First-principles data

According to rVV10, Ga₂AlBAs₄ (space group Pmm2, No. 25) has a mean atomic volume of 25.1 Å³ per atom.

According to SCAN, hexagonal CuSe has a mean density of states in a window of roughly ±0.4 eV centred on E_F of 0.324 states/eV per atom.

According to HSE03, Cu₂CdSnO₄ (space group C2/m, No. 12) ((001) plane strained biaxially by -1%) has a computed direct band gap of 1.694 eV.

At the MACE-MPA-0 (machine-learned potential) level, KLaSn₂O₆ (space group P4/mmm, No. 123) (remark: without LO-TO splitting) shows a top zone-centre optical mode of 704 cm-1.

At the r2SCAN level, HfZrS4 (space group I-4m2) shows a mean atomic volume of 23.7 Å³ per atom.

Experiment gives unstrained AgGaS2 (chalcopyrite, I-42d) a band gap of 2.73 eV (300 K). At the PBE0@PBE level, chalcopyrite AgGaS₂ ((001) plane strained biaxially by +3%) shows a computed direct band gap of 2.652 eV.

Experimentally, unstrained Na2PtO2 (Immm) has a volume of 13.71 Å³/atom (diffraction). At the PET-OMAD-S (machine-learned potential) level, Na₂PtO₂ (space group Immm, No. 71) ((001) plane strained biaxially by -2.4%) shows a mean atomic volume of 13.3 Å³ per atom.

At the LDA level, MoSiC₂ (space group P3m1, No. 156) ([0001] axis strained uniaxially by +1.5%) shows a mean atomic volume of 11.3 Å³ per atom.

Experimentally, Au (Fm-3m) has a volume of 16.96 Å³/atom (diffraction). At the PBEsol level, face-centered cubic Au shows a mean atomic volume of 17.3 Å³ per atom.

Measurements on Mg0.5Zn0.5O (alloy, P63mc) find a band gap of 4.5 eV (film). According to PBEsol, ordered Mg₀.₅Zn₀.₅O (space group Cm, No. 8) (-3% biaxial strain parallel to (001), zero out-of-plane strain) has a computed direct band gap of 1.780 eV.

In experiments on unstrained GeO2 (P42/mnm), the volume is 9.20 Å³/atom (diffraction). At the SevenNet-l3i5 (machine-learned potential) level, rutile GeO₂ ([100] axis strained uniaxially by -0.8%) shows a mean atomic volume of 9.7 Å³ per atom.

According to PBE, Ca₂ScTaO₆ (space group I4/m, No. 87) (remark: doubtful) has an average electron effective mass of 0.91 m0.

According to RPBE, LaYLu₂O₆ (space group P4/mmm, No. 123) (remark: doubtful) has an average electron effective mass of 4.81 m0.

At the PET-OMat-S (machine-learned potential) level, InGaAl3P5 (space group Imm2) (-1.2% biaxial strain in the (010) plane) shows a mean atomic volume of 21.5 Å³ per atom.

At the r2SCAN level, Ta₂W₂Se₅Te₃ (space group P3m1, No. 156) ((0001) plane strained biaxially by -2.25%) shows a computed band gap E_g of 0.00 eV.

In experiments on unstrained CaSO4 (Cmcm), the volume is 12.71 Å³/atom (diffraction). According to optB88-vdW, insoluble anhydrite (CaSO₄) ((100) plane strained biaxially by +0.5%) has a mean atomic volume of 12.9 Å³ per atom.

According to PET-MAD-S 1.6 (machine-learned potential), ScGa₂AlN₄ (space group Cm, No. 8) has a K_0 of 178 GPa.

At the PBEsol level, rock-salt InSb (space group Fm3̄m, No. 225) shows a mean density of states in a window of roughly ±0.2 eV centred on E_F of 0.623 states/eV per atom and an average v_F of 10.11 10⁵ m/s.

According to LDA, PbCNi₃ (space group Pm3̄m, No. 221) (in the MgCNi₃ lattice) has a highest spin magnetic moment among all atomic sites of 0.000 μB, a Poisson's ratio (Hill) of 0.379, a polycrystalline longitudinal sound velocity of 5.827 km/s, a S-wave velocity of the polycrystalline material of 2.570 km/s and a Debye temperature (elastic) of 395.2 K.

According to SevenNet-l3i5 (machine-learned potential), SrCaCu2S4 (space group P4/mmm) has a polycrystalline shear modulus in the Voigt-Reuss-Hill approximation of 22.40 GPa, a VRH-averaged elastic modulus E of 60.07 GPa, an elastic constant C11 of 110.3 GPa, an elastic constant C12 of 61.61 GPa, an elastic constant C13 of 32.44 GPa and an elastic constant C33 of 98.50 GPa.

At the PBEsol level, Ga6As3PSb2 (space group P1) (+1.5% biaxial strain in the (001) plane) shows a d_max from As to its first coordination shell of 2.511 Å and an out-of-plane strain ε_⊥ for the (001) orientation of -0.691 %.

Experimentally, unstrained PbTiO3 (P4mm) has a volume of 12.66 Å³/atom (90 K, diffraction). At the SCAN level, tetragonal PbTiO₃ (space group P4mm, No. 99) ((001) plane strained biaxially by -0.5%) shows a mean atomic volume of 13.1 Å³ per atom.

At the r2SCAN+D3(BJ) level, Sn₄S₃Se₄Te (space group P3m1, No. 156) (in the W₄S₃Se₄Te lattice) shows an average nearest-neighbor distance ⟨d_NN⟩ of 2.662 Å and an average nearest-neighbor distance at the 6-coordinate Sn site of 2.697 Å.

According to r2SCAN, Ge₃N₄ (space group I4̄3d, No. 220) has a computed band gap E_g of 2.35 eV.